Computed values

compound	symmetry	system	theory	remark	volume [Å³ per atom]	experiment
La3TlC	Pm-3m	-	PBEsol	-	27.5	-
A15 V3Al	-	-	r2SCAN	-	13.7	-
Y4MgZnTe8	F-43m, #216	external pressure of 0.5 GPa	AM05	-	33.6	-
ilmenite FeTiO3	R-3	-	PBE	-	10.6	volume = 10.53 Å³/atom (diffraction)
Cd6SSe4Te	P3m1, #156	-	PET-OMat-S (machine-learned potential)	-	30.3	-
ordered Ge0.3Si0.7	Imm2, #44	(001)-plane biaxial strain: -0.8%	PET-MAD-S 1.6 (machine-learned potential)	-	20.7	-
KCrO2	R-3m	-	PBEsol	not the ground state	11.9	volume = 11.97 Å³/atom (diffraction)
SrCuO2	Cmcm, #63	(001)-plane biaxial strain: -1.5%	PBE	-	14.4	-
Cd2In2O5	P63/mmc	-	MACE-MPA-0 (machine-learned potential)	-	15.3	-
TaHfW2N4	Cm, #8	-	r2SCAN	-	10.7	-
Hf2ZrCN2	Imm2, #44	-	PBE	-	12.1	-
Y3In5N8	Cmm2, #35	(001)-plane biaxial strain: +2.4%	LDA	-	13.3	-